GFN1-xTB (tight binding) gives PbGe7 [P3m1, #156] (3 GPa) a volume of 25.1 Å³/atom.

Experiment gives unstrained ZnS (16-layer polytype, P63mc) a volume of 19.78 Å³/atom (diffraction). SevenNet-l3i5 (machine-learned potential) predicts that zinc sulfide (ZnS) [P63mc, #186] (biaxial ε_∥ = +1%, (0001) plane) has a volume of 20.5 Å³/atom.

DFT-r2SCAN predicts that GaInC3N6 [R3c, #161] has a formation energy of -0.08 eV/atom.

DFT-r2SCAN gives In8CdNi [C222, #21] a calculated band gap of 0.00 eV.

PET-OMAD-S (machine-learned potential) gives an isolated sheet of BiLiBr4 (in-plane ε_xx = ε_yy = +1%) an energy relative to the unstrained cell of 0.646 meV/atom and a mean in-plane stress, positive in tension of 0.216 N/m.

rigid-ion Morse (force field) predicts that SnSi2O6 [C2, #5] (biaxial ε_∥ = +1.2%, (010) plane) has a volume of 15.2 Å³/atom.

GFN1-xTB (tight binding) gives Si2CGe [I-42d] (+2% biaxial strain in the (001) plane) a volume of 16.4 Å³/atom.

PBEsol+D3(BJ) gives InAlPAs [Pmm2] an electron effective mass of 0.30 m_e.

MACE-MPA-0 (machine-learned potential) gives In5As4Sb [Cm, #8] a formation energy of -0.21 eV/atom.

In the lab, Li3VO4 (Pmn21) shows a volume of 10.65 Å³/atom (diffraction). PET-OMat-S+D3(BJ) (machine-learned potential) gives β-lithium orthovanadate a volume of 10.5 Å³/atom.

Experimentally, TiO2 (P42/mnm) at ambient pressure has a volume of 10.39 Å³/atom (300 K, diffraction). DFT-PBEsol predicts that titanium dioxide (TiO2) [P42/nmc, #137] (4 GPa) has a volume of 9.4 Å³/atom.

DFT-PBE predicts that NbAlC2 [P63mc, #186] (lattice fixed to that of GaNbC2) has a lowest optical phonon at the zone centre (negative if imaginary) of 86.24 cm⁻¹.

DFT-PBE predicts that TiIrO3 [R-3] has a density of states within about 0.2 eV of the Fermi level of 0.611 states/eV per atom.

DFT-PBEsol predicts that BaAlGaO3Br2 [P-62c] has a density of 4.927 g/cm³, a mean distance to the nearest neighbour of 2.184 Å, a lattice constant a of 5.630 Å, a lattice constant c of 10.85 Å and a mean distance from the Br site to its 2 nearest neighbours of 2.712 Å.

As measured, SnS2 (P-3m1) has a band gap of 2.3 eV (hexagonal). DFT-HSE06 predicts that 2H-SnS2 [P-3m1] has a calculated band gap of 1.89 eV.

DFT-r2SCAN predicts that SnPt2Li [P63/mmc, #194] (biaxial ε_∥ = -0.75%, (0001) plane) has a lattice constant a of 4.432 Å, a lattice constant c of 8.243 Å, a density of 12.22 g/cm³, a mean distance to the nearest neighbour of 2.686 Å, a shortest distance from Li to its first shell of neighbours of 2.775 Å and a longest distance from Li to its first shell of neighbours of 3.285 Å.

MACE-MPA-0+D3(BJ) (machine-learned potential) gives spinel manganese gallate ([110] axis strained uniaxially by +1.5%) a volume of 11.2 Å³/atom.

PBE+D3(BJ) predicts that SnSiS2Te2 [Pm, #6] has a calculated band gap of 0.00 eV.

DFT-r2SCAN gives SnSiO4 [R-3m, #166] (2 GPa) a change in volume of -1.661 %.

DFT-r2SCAN predicts that a sheet of Zr2S3Se (+0.8% biaxial strain in its plane) has an energy relative to the unstrained cell of 1.687 meV/atom and a mean in-plane stress, positive in tension of 0.940 N/m.

DFT-PBEsol predicts that bismuth arsenate (BiAsO4) [I-4, #82] (1 GPa) has a mean distance to the nearest neighbour of 1.802 Å, a shortest distance from As to its first shell of neighbours of 1.717 Å and a longest distance from As to its first shell of neighbours of 1.717 Å.

MACE-MPA-0 (machine-learned potential) predicts that Fe2Co [Fmmm, #69] (biaxial ε_∥ = -3%, (001) plane) has a volume of 11.3 Å³/atom.

HSE06@PBE gives Ga2YLaO6 [P4/mmm, #123] a calculated smallest direct gap of 5.264 eV.

DFT-PBE gives TaVMoSi6 [P2] (at 6 GPa) a density of states within about 0.2 eV of the Fermi level of 0.402 states/eV per atom.